According to DFT (r2SCAN), CuAu-ordered In0.5Ga0.5Sb (remark: without LO-TO splitting) has a highest Γ-point phonon frequency of 197 1/cm.
At the DFT (PBEsol) level, ordered InP0.5As0.5 (P3m1, no. 156) (+3% biaxial strain in the (0001) plane, other dimensions held) (remark: without LO-TO splitting) shows a highest Γ-point phonon frequency of 300 1/cm.
According to PET-OMat-S (machine-learned potential), a sheet of Bi2S3 (-1% biaxial strain in its plane) (remark: without LO-TO splitting) has a highest Γ-point phonon frequency of 289 1/cm.
At the DFT (PBEsol) level, fluorite-type PtAl2 (remark: without LO-TO splitting) shows a highest Γ-point phonon frequency of 304 1/cm.
According to DFT (PBEsol), Cd2ZnTe3 (Imm2) (-1% biaxial strain in the (010) plane) (remark: without LO-TO splitting) has a highest Γ-point phonon frequency of 179 1/cm.
At the PET-OMat-S (machine-learned potential) level, SnSi7 (P-43m) (remark: without LO-TO splitting) shows a highest Γ-point phonon frequency of 474 1/cm.
At the PET-OMat-S (machine-learned potential) level, CuIr3Ni2 (P3m1, no. 156) (remark: without LO-TO splitting) shows a highest Γ-point phonon frequency of 264 1/cm.
According to MACE-MPA-0 (machine-learned potential), WZrSi2 (Pmc2_1, no. 26) (remark: without LO-TO splitting) has a highest Γ-point phonon frequency of 375 1/cm.
According to DFT (PBEsol), ordered Ge0.25Si0.75O2 (Cmmm, no. 65) (+1.6% biaxial strain in the (001) plane, other dimensions held) (remark: without LO-TO splitting) has a highest Γ-point phonon frequency of 861 1/cm.
At the PET-OMat-S+D3(BJ) (machine-learned potential) level, SnPtS4 (P2/m) (-0.5% biaxial strain in the (100) plane) (remark: without LO-TO splitting) shows a highest Γ-point phonon frequency of 337 1/cm.
At the DFT (r2SCAN) level, omega-phase Ti (+1% uniaxial strain along [11-20]) (remark: without LO-TO splitting) shows a highest Γ-point phonon frequency of 234 1/cm.
According to PET-OMAD-S (machine-learned potential), a nanosheet of TaS2 (remark: without LO-TO splitting) has a highest Γ-point phonon frequency of 384 1/cm.
When ScN (Fm-3m) is measured, the highest zone-centre phonon is 340.7 cm⁻¹ (film, spectroscopic ellipsometry). At the PET-MAD-S 1.6 (machine-learned potential) level, rock-salt ScN (Fm-3m) (+1.2% uniaxial strain along [110]) (remark: without LO-TO splitting) shows a highest Γ-point phonon frequency of 372 1/cm.
According to DFT (PBEsol), ZnN2H4S (P2_1, no. 4) (remark: without LO-TO splitting) has a highest Γ-point phonon frequency of 3324 1/cm.
At the DFT (PBE) level, CsInI2 (P-3m1, no. 164) (remark: without LO-TO splitting) shows a highest Γ-point phonon frequency of 72 1/cm.
At the SevenNet-0 (machine-learned potential) level, InBiOF5 (C2/m) (remark: without LO-TO splitting) shows a highest Γ-point phonon frequency of 560 1/cm.
According to PET-OMat-S (machine-learned potential), Ca3NiReSe7 (I4mm, no. 107) (remark: without LO-TO splitting) has a highest Γ-point phonon frequency of 236 1/cm.
At the DFT (LDA) level, NiCu2Li (P4/mmm, no. 123) (on the lattice of NiCu2Zn) (remark: without LO-TO splitting) shows a highest Γ-point phonon frequency of 438 1/cm.
At the DFT (r2SCAN) level, Be (P63/mmc) (+1.6% biaxial strain in the (0001) plane) (remark: without LO-TO splitting) shows a highest Γ-point phonon frequency of 702 1/cm.
At the PET-OMAD-S (machine-learned potential) level, CdRuPBi (R3m) (remark: without LO-TO splitting) shows a highest Γ-point phonon frequency of 415 1/cm.
At the PET-MAD-S 1.6 (machine-learned potential) level, Cu2ZnHfSe4 (I-42m, no. 121) (remark: without LO-TO splitting) shows a highest Γ-point phonon frequency of 236 1/cm.
According to SevenNet-l3i5 (machine-learned potential), CoPdF4 (Cmmm) (remark: without LO-TO splitting) has a highest Γ-point phonon frequency of 462 1/cm.
As measured, unstrained ZnS (F-43m) has a highest zone-centre phonon of 277 cm⁻¹ (Raman scattering at room temperature). At the DFT (PBEsol) level, zinc-blende ZnS (F-43m) (+1.5% uniaxial strain along [111], other dimensions held) (remark: without LO-TO splitting) shows a highest Γ-point phonon frequency of 274 1/cm.
At the CHGNet 0.3.0 (machine-learned potential) level, Na2Be2O3 (P2_1/c, no. 14) (+2.25% shear strain between [001] and [010]) (remark: without LO-TO splitting) shows a highest Γ-point phonon frequency of 841 1/cm.
At the MACE-MPA-0+D3(BJ) (machine-learned potential) level, ordered Al0.5In0.5GaO3 (R3, no. 146) (remark: without LO-TO splitting) shows a highest Γ-point phonon frequency of 663 1/cm.
According to MACE-MPA-0+D3(BJ) (machine-learned potential), ordered InGa0.5Al0.5Se3 (P-6m2, no. 187) (remark: without LO-TO splitting) has a highest Γ-point phonon frequency of 336 1/cm.
According to MACE-MPA-0 (machine-learned potential), Ni6ZnAlC2 (P4/mmm) (remark: without LO-TO splitting) has a highest Γ-point phonon frequency of 598 1/cm.
At the EAM (force field) level, FeCoNi (I4mm, no. 107) (remark: without LO-TO splitting) shows a highest Γ-point phonon frequency of 263 1/cm.
According to PET-OMat-S (machine-learned potential), RuPtAg2Al8 (C2, no. 5) (remark: without LO-TO splitting) has a highest Γ-point phonon frequency of 318 1/cm.
At the DFT (PBE) level, ScH2Cl (P6/mmm, no. 191) (remark: without LO-TO splitting) shows a highest Γ-point phonon frequency of 1309 1/cm.
At the DFT (PBEsol) level, TaSbO5 (Pmc2_1, no. 26) (remark: without LO-TO splitting) shows a highest Γ-point phonon frequency of 977 1/cm.
At the r²SCAN+rVV10 level, HfTe2 (P-3m1, no. 164) (remark: without LO-TO splitting) shows a highest Γ-point phonon frequency of 181 1/cm.